Relaxed structures from a DFT study of interstitial Mg in Dy2O3 (Ia-3)

They can include metastable forms and reference structures, such as a clean host or a free molecule. Learned potentials proposed many of the starting structures, and made any amorphous part.

A periodic cell (Dy32MgO48, charge +2), relaxed in r2SCAN with forces of up to 0.17 eV/Å left:
81
Lattice="0 0 -10.5989 0 10.5989 0 10.5989 0 0" pbc="T T T"
Dy 5.318 0.034 -10.594
Dy 5.313 5.248 -10.592
Dy 7.788 7.577 -10.562
Dy 2.837 8.304 -10.563
Dy 0.097 0.2 -10.535
Dy 10.539 5.087 -10.534
O 1.323 6.759 -9.741
O 9.296 9.135 -9.731
O 3.807 1.362 -9.534
O 6.825 3.92 -9.533
O 9.56 1.518 -9.204
O 1.071 3.768 -9.204
O 6.3 6.761 -9.192
O 4.328 9.117 -9.195
O 6.695 1.034 -9.096
O 3.937 4.248 -9.094
O 9.238 6.402 -9.082
O 1.396 9.486 -9.081
Dy 5.317 2.64 -8.267
Dy 0.019 7.941 -8.07
Dy 8.307 0 -7.952
Dy 2.327 5.276 -7.94
Dy 7.621 5.293 -7.915
Dy 3.014 10.589 -7.915
Dy 0.016 2.641 -7.567
Dy 5.315 7.94 -7.561
O 1.381 1.032 -6.789
O 9.255 4.251 -6.789
O 3.928 6.323 -6.792
O 6.703 9.557 -6.793
O 4.276 1.485 -6.659
O 6.358 3.796 -6.659
O 1.102 6.752 -6.655
O 9.533 9.125 -6.655
O 9.09 1.358 -6.367
O 1.543 3.925 -6.363
O 6.803 6.665 -6.32
O 3.831 9.215 -6.319
Dy 0 0.033 -5.282
Dy 5.329 0.005 -5.287
Dy 2.685 2.302 -5.295
Dy 7.948 2.978 -5.294
Dy 0.031 5.252 -5.281
Dy 5.305 5.276 -5.286
Dy 2.706 7.588 -5.279
Dy 7.928 8.294 -5.282
O 9.133 6.663 -4.268
O 1.499 9.217 -4.267
O 6.822 1.364 -4.229
O 3.809 3.918 -4.231
O 1.064 1.491 -3.934
O 9.568 3.795 -3.934
O 4.271 6.776 -3.904
O 6.361 9.105 -3.906
O 3.939 1.029 -3.793
O 6.691 4.254 -3.793
O 1.397 6.324 -3.817
O 9.234 9.559 -3.819
Dy 0.015 7.941 -3.125
Dy 5.315 2.64 -2.987
Dy 8.293 5.292 -2.672
Dy 2.336 10.589 -2.673
Dy 2.993 5.291 -2.627
Dy 7.641 10.592 -2.626
Dy 0.016 2.644 -2.345
Dy 5.315 7.942 -2.32
O 9.279 1.049 -1.465
O 1.353 4.24 -1.465
O 6.699 6.341 -1.483
O 3.934 9.543 -1.487
O 6.365 1.493 -1.366
O 4.267 3.79 -1.366
O 9.6 6.836 -1.336
O 1.024 9.051 -1.333
O 1.563 1.378 -1.08
O 9.068 3.91 -1.08
O 3.846 6.658 -1.013
O 6.784 9.224 -1.013
Mg 0.007 7.946 -0.15
Dy 7.934 2.303 -0.002
Dy 2.7 2.981 0

A periodic cell (Dy32MgO48, atomic moments summing to 1.2 μB), relaxed in r2SCAN:
81
Lattice="0 0 -10.5989 0 10.5989 0 10.5989 0 0" pbc="T T T"
Dy 7.941 2.311 -10.591
Dy 2.663 2.949 -10.597
Dy 5.323 5.277 -10.563
Dy 5.282 10.587 -10.589
O 1.513 6.651 -9.561
O 3.791 1.357 -9.52
O 6.805 3.906 -9.509
O 9.097 9.196 -9.464
O 9.541 1.461 -9.246
O 1.066 3.78 -9.233
O 6.355 6.789 -9.209
O 4.25 9.102 -9.199
O 6.669 1.019 -9.069
O 3.923 4.232 -9.076
O 9.248 6.318 -9.123
O 1.378 9.541 -9.149
Dy 0.021 7.938 -8.405
Dy 5.306 2.64 -8.269
Dy 2.341 5.291 -7.962
Dy 7.64 5.298 -7.943
Dy 2.962 10.582 -7.938
Dy 8.275 10.563 -7.936
Dy 0.001 2.631 -7.669
Dy 5.316 7.939 -7.623
O 1.346 1.054 -6.783
O 9.277 4.234 -6.781
O 3.936 6.343 -6.765
O 6.681 9.521 -6.751
O 4.241 1.499 -6.672
O 6.362 3.796 -6.649
O 1.033 6.844 -6.629
O 9.648 9.051 -6.636
O 9.065 1.387 -6.388
O 1.556 3.902 -6.39
O 6.786 6.654 -6.389
O 3.821 9.233 -6.314
Mg 0.017 7.944 -5.426
Dy 5.32 0.044 -5.293
Dy 10.519 0.197 -5.256
Dy 2.697 2.316 -5.302
Dy 7.929 2.974 -5.294
Dy 0.11 5.094 -5.219
Dy 5.382 5.307 -5.226
Dy 2.819 7.571 -5.246
Dy 7.721 8.23 -5.158
O 9.362 6.771 -4.469
O 1.298 9.13 -4.416
O 6.829 1.362 -4.236
O 3.82 3.923 -4.229
O 1.063 1.525 -3.92
O 9.549 3.78 -3.914
O 4.276 6.764 -3.878
O 6.225 9.212 -3.866
O 9.178 9.55 -3.898
O 3.924 1.046 -3.807
O 6.692 4.181 -3.775
O 1.417 6.342 -3.821
Dy 5.317 2.619 -2.959
Dy 8.257 5.351 -2.708
Dy 10.444 8.084 -2.71
Dy 2.334 10.584 -2.657
Dy 2.994 5.291 -2.62
Dy 7.631 10.537 -2.56
Dy 10.592 2.656 -2.272
Dy 5.388 7.872 -2.29
O 9.22 1.108 -1.508
O 1.383 4.229 -1.484
O 3.941 9.556 -1.509
O 6.713 6.252 -1.387
O 9.565 6.665 -1.376
O 1.18 9.098 -1.385
O 6.346 1.467 -1.341
O 4.265 3.771 -1.344
O 1.511 1.332 -1.083
O 9.082 3.922 -1.046
O 3.842 6.646 -1.022
O 6.724 9.191 -0.971
Dy 10.53 10.534 -0.067
Dy 10.59 5.236 0
Dy 7.983 7.613 -0.026
Dy 2.717 8.278 -0.006

A periodic cell (Dy32MgO48), relaxed in r2SCAN with forces of up to 0.20 eV/Å left:
81
Lattice="0 0 -10.5989 0 10.5989 0 10.5989 0 0" pbc="T T T"
Dy 2.676 2.951 -10.594
Dy 10.59 5.204 -10.583
Dy 5.255 10.59 -10.591
Dy 5.311 5.272 -10.534
O 1.51 6.645 -9.571
O 3.781 1.356 -9.505
O 6.813 3.898 -9.497
O 9.12 9.201 -9.549
O 9.545 1.476 -9.241
O 1.086 3.765 -9.224
O 6.36 6.786 -9.194
O 4.234 9.089 -9.199
O 6.666 1.012 -9.079
O 3.925 4.218 -9.059
O 9.24 6.309 -9.124
O 1.386 9.548 -9.143
Dy 0.014 7.93 -8.439
Dy 5.311 2.631 -8.264
Dy 2.347 5.296 -7.964
Dy 8.273 10.553 -7.959
Dy 7.64 5.304 -7.927
Dy 2.968 10.579 -7.924
Dy -0.001 2.648 -7.66
Dy 5.327 7.949 -7.613
O 1.35 1.07 -6.797
O 9.278 4.243 -6.769
O 3.941 6.345 -6.767
O 4.232 1.51 -6.668
O 9.643 9.059 -6.677
O 6.693 9.534 -6.742
O 6.362 3.793 -6.647
O 1.052 6.849 -6.648
O 9.053 1.39 -6.406
O 1.562 3.912 -6.39
O 6.79 6.661 -6.342
O 3.831 9.234 -6.308
Mg 0.024 7.959 -5.481
Dy 5.318 0.066 -5.297
Dy 10.522 0.211 -5.278
Dy 2.691 2.322 -5.297
Dy 7.934 2.983 -5.287
Dy 0.121 5.098 -5.215
Dy 5.361 5.29 -5.246
Dy 2.835 7.577 -5.238
Dy 7.723 8.253 -5.107
O 9.377 6.781 -4.506
O 1.299 9.127 -4.441
O 6.828 1.372 -4.23
O 3.817 3.925 -4.227
O 1.058 1.521 -3.921
O 9.555 3.787 -3.905
O 4.304 6.759 -3.874
O 6.173 9.237 -3.862
O 9.193 9.607 -3.931
O 3.914 1.057 -3.796
O 6.697 4.219 -3.781
O 1.418 6.354 -3.808
Dy 5.323 2.632 -2.958
Dy 10.426 8.036 -2.765
Dy 8.268 5.387 -2.703
Dy 2.313 10.573 -2.668
Dy 3.001 5.293 -2.608
Dy 7.603 10.498 -2.565
Dy 10.582 2.642 -2.274
Dy 5.43 7.858 -2.275
O 9.227 1.036 -1.496
O 1.383 4.21 -1.488
O 3.911 9.544 -1.515
O 6.338 1.459 -1.351
O 6.708 6.189 -1.354
O 9.637 6.64 -1.353
O 1.081 9.112 -1.383
O 4.269 3.776 -1.34
O 1.524 1.336 -1.08
O 9.079 3.902 -1.052
O 3.844 6.649 -1.014
O 6.692 9.192 -0.91
Dy 7.975 7.58 -0.062
Dy 10.589 0.001 -0.012
Dy 7.928 2.298 0
Dy 2.697 8.277 -0.02

A periodic cell (Dy64MgO96, atomic moments summing to 1.2 μB), relaxed in r2SCAN:
161
Lattice="-10.5989 -10.5989 0 -10.5989 0 -10.5989 0 -10.5989 -10.5989" pbc="T T T"
O -12.091 -11.973 -20.17
O -14.849 -14.4 -19.849
O -17.262 -16.936 -19.713
Dy -13.565 -15.899 -18.551
Dy -12.919 -10.617 -18.563
Dy -15.908 -13.249 -18.232
Dy -10.605 -7.915 -18.248
O -17.262 -14.838 -17.394
O -14.521 -11.656 -17.371
O -9.253 -9.518 -17.397
O -16.945 -19.696 -17.275
O -14.833 -17.383 -17.269
O -11.557 -12.123 -17.28
O -19.699 -17.259 -16.961
O -14.413 -14.522 -17.023
O -12.146 -9.193 -17.005
Mg -10.596 -13.226 -16.053
Dy -13.258 -18.224 -15.916
Dy -18.547 -13.575 -15.909
Dy -10.686 -10.381 -15.875
Dy -7.921 -8.253 -15.918
Dy -15.845 -15.839 -15.844
Dy -13.494 -12.954 -15.775
O -11.837 -14.401 -15.089
O -9.309 -12.058 -15.038
O -14.394 -19.84 -14.863
O -14.38 -9.204 -14.853
O -17.378 -17.26 -14.85
O -11.665 -17.39 -14.522
O -17.005 -14.392 -14.524
O -14.974 -11.964 -14.482
O -12.024 -11.638 -14.523
O -9.527 -9.082 -14.532
O -11.633 -6.803 -14.545
O -14.516 -17.011 -14.399
O -19.839 -14.855 -14.409
O -9.172 -14.838 -14.438
O -6.674 -9.559 -14.425
Dy -15.901 -18.553 -13.588
Dy -18.209 -15.893 -13.256
Dy -12.964 -15.841 -13.318
Dy -10.762 -13.104 -13.325
Dy -8.278 -10.593 -13.272
Dy -2.986 -10.6 -13.258
Dy -12.896 -5.294 -13.262
Dy -13.574 -10.642 -13.178
Dy -10.612 -18.546 -12.901
Dy -15.851 -13.307 -12.929
Dy -5.265 -13.246 -12.896
Dy -10.594 -7.925 -12.906
O -11.972 -20.154 -12.106
O -9.225 -16.95 -12.108
O -17.288 -11.641 -12.104
O -6.643 -11.629 -12.129
O -11.977 -9.47 -12.124
O -9.221 -6.345 -12.099
O -14.511 -14.916 -12.012
O -11.651 -14.52 -11.993
O -20.156 -12.089 -11.984
O -9.421 -12.087 -12.001
O -14.856 -9.112 -11.964
O -4.253 -9.109 -11.977
O -6.349 -6.806 -11.967
O -11.633 -3.797 -11.986
O -12.123 -17.279 -11.67
O -9.088 -9.252 -11.697
O -17.388 -14.535 -11.646
O -6.768 -14.524 -11.648
O -14.49 -11.99 -11.6
O -3.788 -11.971 -11.647
O -12.092 -6.65 -11.649
Dy -10.678 -10.666 -10.669
Dy -7.936 -18.207 -10.608
Dy -10.615 -15.934 -10.602
Dy -13.218 -13.553 -10.636
Dy -18.52 -12.892 -10.636
Dy -7.919 -12.917 -10.595
Dy -15.923 -10.597 -10.602
Dy -5.295 -10.594 -10.613
Dy -13.255 -8.279 -10.605
Dy -2.656 -8.283 -10.615
Dy -7.951 -7.628 -10.616
Dy -15.884 -5.306 -10.604
Dy -10.593 -5.306 -10.627
Dy -5.295 -5.298 -10.588
Dy -13.252 -3.004 -10.62
O -9.099 -14.536 -9.573
O -6.788 -9.23 -9.571
O -14.392 -6.665 -9.551
O -9.092 -3.921 -9.569
O -12.11 -11.98 -9.478
O -17.417 -9.219 -9.533
O -3.806 -6.681 -9.544
O -11.654 -9.117 -9.259
O -9.538 -17.403 -9.241
O -14.852 -14.391 -9.22
O -16.962 -12.085 -9.211
O -6.335 -12.088 -9.245
O -1.05 -9.105 -9.244
O -9.552 -6.791 -9.249
O -11.962 -14.854 -9.121
O -9.233 -11.658 -9.138
O -3.922 -9.574 -9.101
O -14.537 -9.542 -9.101
O -6.687 -6.355 -9.092
O -11.964 -4.263 -9.142
O -9.218 -1.025 -9.144
Dy -10.591 -2.64 -8.438
Dy -10.596 -13.247 -8.293
Dy -5.298 -7.954 -8.303
Dy -15.895 -7.936 -8.286
Dy -8.273 -15.886 -7.955
Dy -12.913 -10.596 -7.95
Dy -7.626 -10.6 -7.975
Dy -8.279 -5.301 -7.984
Dy -2.987 -5.283 -7.972
Dy -18.223 -10.594 -7.941
Dy -10.595 -7.979 -7.656
Dy -5.276 -2.64 -7.628
O -14.523 -11.646 -6.8
O -9.229 -9.557 -6.809
O -11.928 -6.362 -6.792
O -1.37 -6.329 -6.814
O -6.674 -4.249 -6.791
O -9.546 -14.401 -6.681
O -11.634 -12.096 -6.656
O -6.359 -9.085 -6.697
O -4.257 -6.794 -6.683
O -9.575 -3.736 -6.651
O -6.797 -11.952 -6.369
O -12.086 -9.225 -6.358
O -9.051 -6.686 -6.4
O -3.802 -3.929 -6.35
O -6.779 -1.364 -6.321
Dy -10.594 -15.889 -5.316
Dy -13.243 -12.908 -5.306
Dy -15.877 -10.588 -5.311
Dy -10.599 -10.593 -5.306
Dy -5.302 -10.546 -5.311
Dy -7.934 -8.298 -5.311
Dy -2.665 -7.587 -5.306
Dy -5.272 -5.325 -5.308
Dy -7.788 -3.024 -5.262
Dy -10.5 -5.49 -5.23
O -9.102 -11.956 -4.263
O -6.796 -6.664 -4.262
O -1.496 -3.927 -4.265
O -9.562 -9.073 -3.943
O -6.269 -3.821 -3.912
O -4.253 -1.494 -3.933
O -11.971 -11.641 -3.808
O -6.676 -9.527 -3.816
O -3.922 -6.338 -3.809
Dy -10.594 -13.243 -3.004
Dy -5.283 -7.958 -2.989
Dy -8.281 -10.596 -2.662
Dy -7.604 -5.295 -2.642
O -3.906 -4.262 -1.503
O -6.333 -6.799 -1.377
O -9.104 -9.22 -1.06
Dy -10.593 -10.578 -0.027

A periodic cell (Dy32MgO48, charge -1, atomic moments summing to 0.6 μB), relaxed in r2SCAN:
81
Lattice="0 0 -10.5989 0 10.5989 0 10.5989 0 0" pbc="T T T"
Dy 7.984 2.36 -10.562
Dy 2.686 8.225 -10.557
Dy 10.512 5.171 -10.533
Dy 5.195 5.407 -10.492
O 6.676 3.949 -9.581
O 1.339 6.655 -9.635
O 9.085 9.21 -9.569
O 3.602 1.425 -9.353
O 9.533 1.387 -9.232
O 1.224 3.618 -9.217
O 6.422 6.82 -9.215
O 4.28 9.21 -9.242
O 6.649 1.033 -9.143
O 9.196 6.384 -9.119
O 1.357 9.495 -9.086
O 3.865 4.062 -8.926
Dy 5.437 2.633 -8.265
Dy 10.544 7.934 -8.316
Dy 2.4 5.547 -8.056
Mg 2.579 2.681 -7.98
Dy 7.653 5.261 -8.008
Dy 8.255 10.562 -7.988
Dy 2.955 10.443 -7.93
Dy 10.334 2.759 -7.715
Dy 5.265 7.888 -7.665
O 1.38 1.213 -6.966
O 6.644 9.553 -6.82
O 4.089 1.646 -6.704
O 6.383 3.775 -6.654
O 9.207 4.346 -6.665
O 3.93 6.346 -6.692
O 1.068 6.84 -6.685
O 9.533 9.117 -6.688
O 1.64 3.918 -6.511
O 9.049 1.393 -6.371
O 6.785 6.654 -6.345
O 3.821 9.217 -6.318
Dy 5.307 0.018 -5.324
Dy 10.583 0.016 -5.341
Dy 0.042 5.318 -5.301
Dy 5.306 5.284 -5.287
Dy 2.666 7.622 -5.26
Dy 7.925 8.287 -5.328
Dy 2.609 2.334 -5.157
Dy 7.941 3.013 -5.237
O 6.768 1.381 -4.251
O 9.13 6.685 -4.283
O 1.48 9.26 -4.288
O 3.772 3.925 -4.207
O 6.327 9.13 -3.961
O 3.91 1.006 -3.889
O 0.99 1.48 -3.936
O 9.586 3.832 -3.934
O 4.271 6.788 -3.924
O 6.658 4.251 -3.781
O 1.376 6.38 -3.801
O 9.226 9.585 -3.843
Dy 10.597 7.968 -2.984
Dy 5.246 2.614 -2.913
Dy 8.268 5.323 -2.653
Dy 2.336 0.015 -2.591
Dy 7.602 0.02 -2.642
Dy 2.984 5.34 -2.637
Dy 10.547 2.631 -2.316
Dy 5.299 7.955 -2.317
O 9.213 1.022 -1.485
O 1.359 4.209 -1.527
O 6.64 6.361 -1.466
O 3.904 9.486 -1.506
O 6.418 1.539 -1.38
O 4.304 3.958 -1.367
O 9.542 6.763 -1.377
O 1.049 9.085 -1.372
O 1.387 1.35 -1.06
O 9.059 3.909 -1.142
O 3.781 6.707 -1.111
O 6.752 9.27 -1.062
Dy 2.728 2.895 -0.253
Dy 5.191 0.109 -0.094
Dy 7.935 7.623 -0.027
Dy 10.588 10.565 -0.007

A periodic cell (Dy32MgO48, charge -2, atomic moments summing to 1.3 μB), relaxed in r2SCAN:
81
Lattice="0 0 -10.5989 0 10.5989 0 10.5989 0 0" pbc="T T T"
Dy 8.023 2.361 -10.51
Dy 10.558 5.201 -10.505
O 6.692 3.926 -9.607
O 1.523 6.65 -9.526
O 9.056 9.181 -9.467
O 3.511 1.361 -9.43
Mg 1.303 1.28 -9.313
O 9.769 1.332 -9.262
O 1.343 9.773 -9.272
O 1.172 3.526 -9.242
O 3.933 4.27 -9.183
O 6.406 6.811 -9.242
O 4.244 9.088 -9.186
O 6.646 1.081 -9.08
O 9.276 6.402 -9.078
Dy 5.245 2.65 -8.289
Dy 0.093 8.024 -8.244
Dy 2.314 5.247 -7.955
Dy 7.665 5.248 -8.028
Dy 8.305 0.004 -7.95
Dy 3.048 10.375 -7.759
Dy 10.379 2.843 -7.564
Dy 5.374 7.903 -7.605
O 1.362 1.171 -7.086
O 3.916 6.303 -6.838
O 6.722 9.54 -6.809
O 4.269 1.42 -6.67
O 6.303 3.765 -6.689
O 0.995 6.693 -6.679
O 9.541 9.115 -6.694
O 9.131 4.381 -6.597
O 9.089 1.418 -6.36
O 1.423 3.934 -6.335
O 6.808 6.644 -6.347
O 4.011 9.129 -6.22
Dy 2.65 2.315 -5.357
Dy 2.576 7.663 -5.357
Dy 0.1 10.559 -5.406
Dy 5.301 5.301 -5.303
Dy 7.977 8.288 -5.315
Dy 5.385 10.598 -5.278
Dy 7.905 2.999 -5.232
Dy -0.001 5.324 -5.221
O 3.766 3.916 -4.302
O 6.811 1.363 -4.198
O 9.084 6.694 -4.204
O 1.527 9.276 -4.204
O 1.081 1.525 -3.956
O 4.256 6.809 -3.96
O 3.927 0.996 -3.91
O 9.54 3.796 -3.883
O 6.401 9.082 -3.911
O 9.26 9.627 -3.942
O 6.644 4.257 -3.796
O 1.363 6.407 -3.794
Dy 10.54 8.015 -2.961
Dy 5.248 2.576 -2.94
Dy 3 5.374 -2.701
Dy 2.36 0.095 -2.581
Dy 8.287 5.29 -2.629
Dy 7.644 10.539 -2.589
Dy 0.001 2.654 -2.3
Dy 5.288 7.976 -2.317
O 9.179 1.138 -1.548
O 4.38 4.009 -1.474
O 1.417 4.245 -1.518
O 6.693 6.401 -1.522
O 3.909 9.54 -1.491
O 1.135 9.056 -1.423
O 6.401 1.525 -1.33
O 9.624 6.663 -1.345
O 9.113 3.911 -1.065
O 3.796 6.722 -1.063
O 6.659 9.261 -0.977
O 1.331 1.344 -0.836
Dy 10.3 10.303 -0.302
Dy 2.84 3.049 -0.227
Dy 8.014 7.646 -0.065
Dy 5.197 0.101 -0.046
Dy 5.326 5.383 -0.006
Dy 2.654 8.305 -0.003

A periodic cell (Dy32MgO48, charge -2, atomic moments summing to 2.5 μB), relaxed in r2SCAN:
81
Lattice="0 0 -10.5989 0 10.5989 0 10.5989 0 0" pbc="T T T"
Dy 8.023 2.361 -10.509
Dy 10.558 5.201 -10.504
O 6.692 3.927 -9.608
O 1.524 6.65 -9.525
O 9.057 9.182 -9.467
O 3.51 1.363 -9.429
Mg 1.303 1.28 -9.312
O 9.77 1.331 -9.261
O 1.344 9.772 -9.275
O 1.172 3.526 -9.242
O 3.933 4.271 -9.183
O 6.406 6.811 -9.242
O 4.242 9.086 -9.186
O 6.646 1.081 -9.079
O 9.275 6.403 -9.079
Dy 5.245 2.651 -8.289
Dy 0.094 8.024 -8.245
Dy 8.305 0.003 -7.95
Dy 2.313 5.247 -7.955
Dy 7.665 5.247 -8.028
Dy 3.048 10.374 -7.758
Dy 10.379 2.842 -7.562
Dy 5.374 7.903 -7.604
O 1.364 1.172 -7.087
O 3.915 6.303 -6.839
O 6.722 9.54 -6.81
O 4.27 1.42 -6.671
O 6.303 3.765 -6.689
O 0.994 6.692 -6.679
O 9.54 9.115 -6.695
O 9.131 4.38 -6.597
O 9.089 1.418 -6.361
O 1.423 3.933 -6.334
O 6.808 6.644 -6.347
O 4.012 9.128 -6.219
Dy 2.651 2.315 -5.358
Dy 2.575 7.664 -5.357
Dy 0.1 10.56 -5.405
Dy 5.385 -0.001 -5.278
Dy 5.301 5.301 -5.303
Dy 7.977 8.287 -5.316
Dy 7.904 2.999 -5.231
Dy -0.001 5.324 -5.222
O 3.766 3.916 -4.302
O 6.811 1.363 -4.198
O 9.083 6.693 -4.204
O 1.524 9.275 -4.202
O 1.082 1.526 -3.956
O 4.256 6.809 -3.96
O 3.927 0.995 -3.911
O 9.54 3.795 -3.883
O 6.402 9.082 -3.911
O 9.261 9.625 -3.943
O 6.644 4.257 -3.796
O 1.362 6.406 -3.794
Dy 10.539 8.014 -2.96
Dy 5.247 2.576 -2.939
Dy 3 5.375 -2.701
Dy 2.36 0.095 -2.581
Dy 8.287 5.289 -2.628
Dy 7.644 10.539 -2.589
Dy 0.001 2.654 -2.3
Dy 5.288 7.977 -2.317
O 9.178 1.138 -1.548
O 4.381 4.01 -1.474
O 1.417 4.245 -1.518
O 6.693 6.402 -1.522
O 3.909 9.54 -1.491
O 1.135 9.057 -1.424
O 6.4 1.525 -1.329
O 9.625 6.662 -1.344
O 9.113 3.911 -1.064
O 3.796 6.723 -1.063
O 6.66 9.261 -0.977
O 1.331 1.344 -0.836
Dy 10.3 10.304 -0.303
Dy 2.84 3.048 -0.227
Dy 8.015 7.646 -0.065
Dy 5.198 0.1 -0.045
Dy 5.326 5.384 -0.006
Dy 2.653 8.305 -0.005

A periodic cell (Dy32MgO48, charge +2), relaxed in r2SCAN with forces of up to 0.14 eV/Å left:
81
Lattice="0 0 -10.5989 0 10.5989 0 10.5989 0 0" pbc="T T T"
Dy 0.022 0.027 -10.58
Dy 5.294 0 -10.584
Dy 7.939 2.299 -10.592
Dy 2.676 2.974 -10.592
Dy 10.591 5.246 -10.581
Dy 5.32 5.273 -10.584
Dy 7.919 7.583 -10.579
Dy 2.695 8.289 -10.578
O 1.49 6.659 -9.565
O 9.124 9.214 -9.565
O 3.8 1.36 -9.527
O 6.814 3.913 -9.527
O 9.558 1.486 -9.232
O 1.056 3.787 -9.232
O 6.353 6.772 -9.203
O 4.261 9.1 -9.203
O 6.682 1.025 -9.091
O 3.932 4.248 -9.091
O 9.226 6.319 -9.116
O 1.388 9.553 -9.115
Dy 0.007 7.937 -8.422
Dy 5.307 2.636 -8.283
Dy 2.33 5.287 -7.971
Dy 8.284 10.585 -7.971
Dy 7.632 5.285 -7.923
Dy 2.983 10.586 -7.924
Dy 0.007 2.637 -7.642
Dy 5.307 7.935 -7.619
O 1.344 1.041 -6.762
O 9.269 4.23 -6.762
O 3.925 6.334 -6.783
O 6.688 9.538 -6.784
O 4.257 1.488 -6.663
O 6.356 3.785 -6.662
O 1.02 6.829 -6.633
O 9.594 9.044 -6.631
O 9.059 1.371 -6.377
O 1.554 3.902 -6.378
O 6.776 6.654 -6.311
O 3.839 9.219 -6.312
Mg 0.005 7.934 -5.448
Dy 5.304 0.029 -5.291
Dy 2.688 2.297 -5.298
Dy 7.925 2.976 -5.298
Dy 5.31 5.245 -5.291
Dy 2.832 7.573 -5.262
Dy 7.781 8.301 -5.261
Dy 10.525 0.192 -5.234
Dy 0.09 5.08 -5.231
O 9.295 6.752 -4.439
O 1.319 9.121 -4.433
O 6.815 1.358 -4.232
O 3.798 3.915 -4.234
O 1.062 1.51 -3.903
O 9.552 3.763 -3.902
O 4.321 6.759 -3.893
O 6.292 9.114 -3.892
O 3.927 1.029 -3.793
O 6.686 4.245 -3.793
O 1.387 6.39 -3.782
O 9.226 9.481 -3.778
Dy 5.306 2.637 -2.966
Dy 0.007 7.937 -2.772
Dy 3.005 5.287 -2.615
Dy 8.298 5.274 -2.644
Dy 2.316 10.597 -2.644
Dy 7.608 10.585 -2.613
Dy 0.008 2.636 -2.266
Dy 5.307 7.936 -2.26
O 9.243 1.026 -1.488
O 1.371 4.247 -1.489
O 6.695 6.319 -1.491
O 3.919 9.552 -1.491
O 6.348 1.481 -1.357
O 4.266 3.793 -1.358
O 9.523 6.75 -1.356
O 1.09 9.122 -1.354
O 1.533 1.353 -1.064
O 9.08 3.92 -1.065
O 3.821 6.66 -1.018
O 6.793 9.212 -1.018

A periodic cell (Dy32MgO48, atomic moments summing to 1.3 μB), relaxed in r2SCAN:
81
Lattice="0 0 -10.5989 0 10.5989 0 10.5989 0 0" pbc="T T T"
Dy 7.963 2.31 -10.59
Dy 0.034 5.254 -10.595
O 6.816 3.936 -9.545
O 1.521 6.658 -9.531
O 9.042 9.168 -9.469
Mg 1.235 1.283 -9.363
O 3.524 1.375 -9.433
O 9.713 1.413 -9.247
O 1.104 3.54 -9.235
O 3.953 4.263 -9.176
O 6.394 6.829 -9.232
O 4.24 9.112 -9.203
O 1.326 9.739 -9.181
O 6.644 1.079 -9.097
O 9.276 6.318 -9.098
Dy 5.283 2.668 -8.276
Dy 0.013 7.957 -8.295
Dy 2.334 5.263 -7.957
Dy 7.605 5.332 -7.959
Dy 8.3 0.006 -7.948
Dy 3.094 10.479 -7.823
Dy 5.339 7.925 -7.613
Dy 10.474 2.784 -7.483
O 1.357 1.11 -7.026
O 3.926 6.304 -6.817
O 6.703 9.544 -6.812
O 4.283 1.45 -6.675
O 6.319 3.795 -6.675
O 9.164 4.342 -6.711
O 1.054 6.801 -6.68
O 9.593 9.122 -6.691
O 9.088 1.411 -6.339
O 1.449 3.946 -6.331
O 6.791 6.67 -6.342
O 3.887 9.155 -6.28
Dy 0.019 0.011 -5.315
Dy 2.67 2.312 -5.324
Dy 5.307 5.293 -5.281
Dy 2.641 7.607 -5.275
Dy 7.968 8.299 -5.318
Dy 5.358 10.585 -5.275
Dy 7.9 2.999 -5.236
Dy 10.596 5.351 -5.248
O 3.781 3.912 -4.284
O 1.512 9.272 -4.284
O 6.796 1.356 -4.229
O 9.085 6.692 -4.23
O 3.916 0.992 -3.911
O 1.069 1.53 -3.932
O 9.557 3.812 -3.906
O 4.257 6.794 -3.935
O 6.377 9.071 -3.923
O 9.235 9.621 -3.923
O 6.659 4.249 -3.788
O 1.367 6.376 -3.79
Dy 5.247 2.576 -2.956
Dy 10.545 8.007 -2.983
Dy 3.018 5.35 -2.676
Dy 2.358 0.09 -2.582
Dy 8.297 5.285 -2.635
Dy 7.619 10.528 -2.609
Dy 0 2.658 -2.289
Dy 5.294 7.965 -2.302
O 9.17 1.124 -1.567
O 4.4 3.987 -1.453
O 1.432 4.24 -1.512
O 6.705 6.385 -1.517
O 3.904 9.529 -1.5
O 6.396 1.511 -1.351
O 9.642 6.68 -1.368
O 1.129 9.059 -1.429
O 9.129 3.916 -1.013
O 3.813 6.706 -1.032
O 6.665 9.252 -0.984
O 1.317 1.33 -0.823
Dy 10.278 10.284 -0.323
Dy 2.852 3.04 -0.216
Dy 5.198 0.083 -0.061
Dy 7.995 7.633 -0.083
Dy 5.354 5.368 -0.004
Dy 2.661 8.306 -0.005
